{"compound": "zircon lutetium vanadate", "experiment": "volume 12.80 Å³/atom (298 K, diffraction)", "method": "PET-OMat-S (machine-learned potential)", "volume [Å³/atom]": 13.1}
{"compound": "Al3BN4", "space_group": "P-43m, No. 215", "method": "PBE+D3(BJ)", "volume [Å³/atom]": 9.2}
{"compound": "CoNiFe14N4", "space_group": "I4/mmm", "method": "PET-OMat-S (machine-learned potential)", "volume [Å³/atom]": 10.9}
{"compound": "CdHg2SeTe2", "space_group": "P3m1, No. 156", "method": "MACE-MPA-0 (machine-learned potential)", "volume [Å³/atom]": 34.7}
{"compound": "Cs2CaZnBr6", "space_group": "Fm-3m", "method": "PET-MAD-S 1.6 (machine-learned potential)", "volume [Å³/atom]": 33.1}
{"compound": "SrCa3Hg2Sn2 intermetallic", "space_group": "P-4m2, No. 115", "method": "PET-MAD-S 1.6 (machine-learned potential)", "volume [Å³/atom]": 29.0}
{"compound": "Ga2AlInO6 (gallium aluminum indium oxide)", "space_group": "Cm, No. 8", "method": "PBEsol", "volume [Å³/atom]": 11.2}
{"compound": "WTeMoO9", "space_group": "Amm2", "method": "PBE", "volume [Å³/atom]": 13.9}
{"compound": "Co4Mn3WP4 (cobalt manganese tungsten phosphide)", "space_group": "Pm, No. 6", "method": "PBE", "volume [Å³/atom]": 11.6}
{"compound": "BiTiO3 (bismuth titanium oxide)", "space_group": "R-3c, No. 167", "method": "optB86b-vdW", "volume [Å³/atom]": 12.1}
{"compound": "ZrTiSi2", "space_group": "Pmn21", "method": "PBE", "volume [Å³/atom]": 16.4}
{"compound": "BaSc2ZrO6 (barium scandium zirconium oxide)", "space_group": "Pmc2_1, No. 26", "method": "MACE-MPA-0 (machine-learned potential)", "volume [Å³/atom]": 13.1}
{"compound": "Cr4Fe3RuN2 (chromium iron ruthenium nitride)", "space_group": "I4/mmm, No. 139", "method": "PBEsol", "remark": "doubtful", "volume [Å³/atom]": 10.4}
{"compound": "AgPt intermetallic", "space_group": "P4/mmm, No. 123", "method": "EAM (force field)", "volume [Å³/atom]": 15.3}
{"compound": "A15 Mo3Pt", "space_group": "Pm-3n, No. 223", "experiment": "volume 15.50 Å³/atom (diffraction)", "method": "PBEsol", "volume [Å³/atom]": 15.2}
{"compound": "zinc orthosilicate phase II", "experiment": "Zn2SiO4 (R-3): volume 12.52 Å³/atom (diffraction)", "method": "SevenNet-0 (machine-learned potential)", "volume [Å³/atom]": 11.8}
{"compound": "beta-MgPd3", "space_group": "Pm-3m", "method": "EAM (force field)", "volume [Å³/atom]": 16.0}
{"compound": "alpha-ZrSi", "space_group": "Pnma", "experiment": "volume 17.41 Å³/atom (diffraction)", "method": "PBEsol", "volume [Å³/atom]": 17.3}
{"compound": "W3Ta2MoB2P2", "space_group": "Pm", "method": "PBE", "volume [Å³/atom]": 13.4}
{"compound": "Ca3Ag3SbPAs", "space_group": "P-6, No. 174", "method": "WC", "volume [Å³/atom]": 21.5}
{"compound": "NiSnSb2 (nickel tin antimonide)", "space_group": "R3m, No. 160", "method": "PBE", "volume [Å³/atom]": 29.6}
{"compound": "alpha-quartz germanium(IV) oxide", "space_group": "P3_121, No. 152", "experiment": "volume 13.54 Å³/atom (298 K, diffraction)", "method": "PBE", "volume [Å³/atom]": 14.4}
{"compound": "chalcopyrite magnesium germanium diarsenide", "method": "PBEsol", "volume [Å³/atom]": 24.7}
{"compound": "ordered Si0.5Sn0.125Ge0.375", "space_group": "P-43m, No. 215", "method": "GFN1-xTB (tight binding)", "volume [Å³/atom]": 24.0}